DFT results

PBEsol gives MgZn5O6 [P-3m1] (under an applied pressure of 6 GPa) a lowest Γ-point phonon frequency excluding acoustic modes (imaginary reported as negative) of 71.29 cm⁻¹, an average ε∞ of 4.873, a zero-frequency electronic refractive index (directional average) of 2.208 and a Δn (ne − no) of -0.024.
r2SCAN predicts that YLuAl2O6 [R-3] (on the lattice of YScAl2O6) has a lowest Γ-point phonon frequency excluding acoustic modes (imaginary reported as negative) of 100.7 cm⁻¹, an average ε∞ of 3.381, a zero-frequency electronic refractive index (directional average) of 1.839 and a Δn (ne − no) of -0.021.
r2SCAN gives Nb4Mn [I4/m] (+3% (001) biaxial strain, out-of-plane dimension fixed) (remark: without LO-TO splitting) a maximum zone-center phonon frequency (no LO-TO splitting) of 226 cm⁻¹.
HSE12s predicts that TiMnPt2 [I4/mmm] has a DOS near EF (about ±0.2 eV) of 0.235 states/eV per atom, a spin polarization around the Fermi energy of -1.93 % and a largest local magnetic moment (spin contribution) of 4.503 μ_B.
In the lab, VAu4 (I4/m) shows an ordered moment of 1 μB (for V, pulsed-field magnetization). BEEF-vdW gives VAu4 [C2/m] a DOS near EF (about ±0.4 eV) of 0.715 states/eV per atom and a largest local magnetic moment (spin contribution) of 2.255 μ_B.
PBEsol predicts that ZrTiNiSi3 [Amm2] has a B0 of 140 GPa.
HSE06 predicts that LaYO2 [R-3m] has a mean atomic volume of 21 Å^3/atom.
r2SCAN predicts that β-PtO2 [Pnnm] (under uniaxial strain of -3% in the [001] direction) has an energy relative to the unstrained structure of 11.52 meV/atom and a σ_uniaxial (tensile > 0) of -10.98 GPa.
CHGNet 0.3.0+D3(BJ) (machine-learned potential) gives Sr2AsI [R-3m] (under uniaxial strain of -1.5% in the [1-100] direction) (remark: without LO-TO splitting) a maximum zone-center phonon frequency (no LO-TO splitting) of 146 cm⁻¹.
HSE06 gives MnSn4 [Fmmm] a total magnetic moment per atom of 0.0 Bohr magnetons per atom.
HSE06 predicts that In2SiO5 [Cmcm] has a computed minimum direct band gap of 3.726 eV and a hole conductivity effective mass (directional harmonic mean) of 1.570 m_e.
rev-vdW-DF2 predicts that ordered W0.5Mo0.5S1.5Se0.5 [P3m1] has a mean atomic volume of 19 Å^3/atom.
HISS gives ScHf2Pt3 [P4/mmm] a lowest Γ-point phonon frequency excluding acoustic modes (imaginary reported as negative) of 27.56 cm⁻¹.
HSE06 gives ordered Mg0.2Hg0.2Zn0.6S0.6Te0.4 [Cm] a lowest Γ-point phonon frequency excluding acoustic modes (imaginary reported as negative) of 32.04 cm⁻¹.
PBEsol predicts that ordered Li0.5Na0.5AgI2 [I-42m] has an average ε∞ of 4.013, a zero-frequency electronic refractive index (directional average) of 2.003 and a Δn (ne − no) of -0.081.
r2SCAN+rVV10 predicts that SrCr2C2 [I4/mmm] has a mean atomic volume of 14 Å^3/atom.